compound, symmetry, method, result, experiment
AgBiP2S6, "P-1, triclinic", r²SCAN+rVV10, Pugh's ratio B/G 1.63; longitudinal wave speed cL 3.46 km s⁻¹; shear-wave speed cs 2.01 km s⁻¹; average acoustic velocity 2.23 km s⁻¹; θD 238 K; minimum lattice thermal conductivity κ_min 0.53 W/mK, -
MgNiGe2O6, C2/c, r²SCAN+U, O 2p electron count per atom (filled states) 5.1; occupied O 2p band centre relative to the VBM -3.10 eV, -
BaO12P2W2, "P2_1/c, monoclinic", r²SCAN, bulk modulus −V(∂P/∂V) 61.7 GPa, -
KAuBr4, P21/c, r²SCAN+rVV10, K 3p electron count per atom (filled states) 6.0; occupied K 3p band centre relative to the VBM -12.15 eV; Au 5d electron count per atom (filled states) 9.2; occupied Au 5d band centre relative to the VBM -3.88 eV; Br 4p electron count per atom (filled states) 5.4; occupied Br 4p band centre relative to the VBM -1.66 eV, -
BiCl2Zr, "P-1, triclinic", HSE06, calculated Eg (direct) 0.87 eV; calculated SOC-corrected band gap 0.83 eV; calculated min. direct gap (incl. SOC) 0.89 eV, -
Rb3PmAc2Se6, C2/m, r²SCAN+rVV10, distance between the nearest promethium and selenium atoms 2.98 Å; distance between the nearest actinium and selenium atoms 3.11 Å; distance between the nearest rubidium and selenium atoms 3.44 Å, -
Zr4RhAg, Cmmm, r²SCAN, distance between the nearest zirconium and silver atoms 2.91 Å; distance between the nearest zirconium and rhodium atoms 2.91 Å, -
BiIn2Mg4, "Cmcm, orthorhombic", r²SCAN, distance between the nearest magnesium and indium atoms 2.94 Å; distance between the nearest magnesium and bismuth atoms 3.06 Å, -
C7H9NO, "Pc, monoclinic", r²SCAN+rVV10, VB1–VB2 splitting 0.00 eV, -
AlCu2GaO4, "P-3m1, trigonal", r²SCAN, mean atoms-in-molecules (AIM) basin volume for Cu 13.7 Å³; mean atoms-in-molecules (AIM) basin volume for Ga 6.7 Å³; mean atoms-in-molecules (AIM) basin volume for Al 3.3 Å³; mean atoms-in-molecules (AIM) basin volume for O 11.5 Å³, -
C2NbSn2Ti3, "P3m1, trigonal", r²SCAN, Sn 5p electron count per atom (filled states) 2.8; Sn 5p-band center vs. EF (occupied states) -3.72 eV; C 2p electron count per atom (filled states) 3.3; C 2p-band center vs. EF (occupied states) -4.00 eV, -
Ag3RhSr4, "Pmm2, orthorhombic", r²SCAN, ρλ along the worst axis 39.2 ×10⁻¹⁶ Ω m², -
iseite (Mn2Mo3O8), -, r²SCAN+U shifted to the HSE06 gap, RI (long-wavelength limit) 2.61; optical permittivity ε_opt 6.79; refractive index n (λ = 589 nm) 2.83; Δn (long-wavelength limit) 0.460; birefringence Δn at 589 nm 0.593; absorption threshold for vertical transitions at α = 1 μm⁻¹ 2.69 eV, "electronic permittivity = 6.1 (single crystal, in the basal plane, oscillator fit of polarised infrared reflectivity)"
MoNiTi2, "P4/mmm, tetragonal", r²SCAN, E_form -0.26 eV per atom, -
V3W13, Amm2, r²SCAN, unscreened plasma frequency 6.12 eV; root mean square (RMS) electron velocity on the Fermi surface 7.74 ×10⁵ m/s; resistivity–mean free path product (ρλ) 11.5 ×10⁻¹⁶ Ω m²; minimum plasma frequency 6.11 eV; Drude plasma energy (maximum over directions) 6.13 eV; product of resistivity and electron mean free path along the most favourable axis 11.4 ×10⁻¹⁶ Ω m², -
Cl6LiNaPu, "P-31c, trigonal", r²SCAN+rVV10, calculated band gap 1.13 eV, -
SnOF2, P21, HSE06, calculated band gap 3.15 eV, -
AlW2, "P-3m1, trigonal", r²SCAN, density of states at the Fermi level with spin-orbit coupling 0.50 per eV per atom; E_coh with spin-orbit coupling 6.28 eV per atom, -
Ga2LaNi4Sc, "P-6m2, hexagonal", r²SCAN, Fermi-level DOS projected onto La 5d orbitals (per eV per La atom) 0.58; Fermi-level DOS projected onto La 4f orbitals (per eV per La atom) 0.081; Fermi-level DOS projected onto Sc 3d orbitals (per eV per Sc atom) 0.46; Fermi-level DOS projected onto Ni 3d orbitals (per eV per Ni atom) 0.38; Fermi-level DOS projected onto Ga 4s orbitals (per eV per Ga atom) 0.025; Fermi-level DOS projected onto Ga 4p orbitals (per eV per Ga atom) 0.50, -
AsKO3, "P2_12_12_1, orthorhombic", r²SCAN, "b-axis hole effective mass 6.8 mₑ; hole effective mass along the a axis 7.8 mₑ; c-axis hole mass mh,c 26 mₑ", -
CaPdPtSi2, "I-4m2, tetragonal", r²SCAN, E_form -0.91 eV per atom, -
Ti5In4, I4/mmm, r²SCAN, bulk modulus B 97 GPa, -
CuGa11La, "C2/m, monoclinic", r²SCAN, "real part of the dielectric function at 633 nm -34; optical dielectric constant (imaginary part, 633 nm) 34", -
Dy2ReC2, Pnma, r²SCAN, shear elastic modulus 79.4 GPa; elastic modulus 198 GPa; Poisson's ratio 0.25; D_calc 10.8 g/cm³; bulk modulus −V(∂P/∂V) 132 GPa; elastic anisotropy index Aᵁ 0.31, -